DFT results

1. Ca4Mn4Sn3Ge [I4mm, no. 107]: DFT (LDA) (remark: not the ground state; doubtful: it includes the strain energy of another functional's geometry) formation energy from the elements -0.15 eV/atom
2. CaPb2SnTe4 [P4/mmm, no. 123], +2.4% biaxial (001) strain at constant perpendicular cell length: TPSS calculated min. direct gap 1.056 eV
3. Ga2InAs3 [P3m1, no. 156]: CAM-B3LYP calculated min. direct gap 2.995 eV
4. BaCoSiO6 [P312, no. 149]: DFT-r2SCAN (remark: not the ground state) wavenumber of the lowest-lying optical phonon at the Brillouin zone centre (negative if imaginary) 94.85 cm-1
5. Ti2AgZnGa2 [P-6m2, no. 187], at a pressure of 12 GPa: PET-OMAD-S (machine-learned potential) wavenumber of the lowest-lying optical phonon at the Brillouin zone centre (negative if imaginary) 78.76 cm-1
6. Sc2AuCuGe2 [P3m1, no. 156]: DFT-r2SCAN formation energy from the elements -0.75 eV/atom
7. BaSi4O9 [C2, no. 5]: evGW@r²SCAN calculated min. direct gap 7.774 eV
8. BaMgAlSn2 [I-4m2, no. 119], sheared by +1.5% between the [001] and [100] axes: TPSS average DOS within approximately ±0.2 eV of the Fermi level 0.397 states/eV per atom
9. PdPtGe2S4Se2 [Cm, no. 8]: rVV10 formation energy from the elements -0.39 eV/atom
10. ZrOHI [R-3m], at 2 GPa: DFT (LDA) calculated bandgap energy 2.11 eV
11. CaRh3GaGe [P-6m2, no. 187]: DFT-HSE06 (remark: without LO-TO splitting) highest phonon wavenumber at q = 0 (without LO–TO splitting) 292 cm-1
12. Ag2InGaSe4 [I-4, no. 82]: revTPSS calculated bandgap energy 0.35 eV; vs experiment: AgGa0.5In0.5Se2 (alloy, I-42d): band gap = 1.4 eV (optical transmission edge)
13. BaNaAuF6 [C2, no. 5]: r²SCAN+D3(BJ) (remark: doubtful) average electron effective mass 9.08 m_0
14. Hf2VNbN4 [P3m1, no. 156]: DFT-r2SCAN average DOS within approximately ±0.2 eV of the Fermi level 0.333 states/eV per atom
15. CsNa2TlCl4 [P2/m, no. 10]: AK13 average ε∞ 2.446, directionally averaged long-wavelength refractive index 1.564
16. Rh2Cu3 [I4/mmm, no. 139]: DFT-HSE06 average DOS within approximately ±0.2 eV of the Fermi level 0.487 states/eV per atom, spin polarisation in the vicinity of the Fermi level -42.93 %, maximum local spin moment 1.173 μB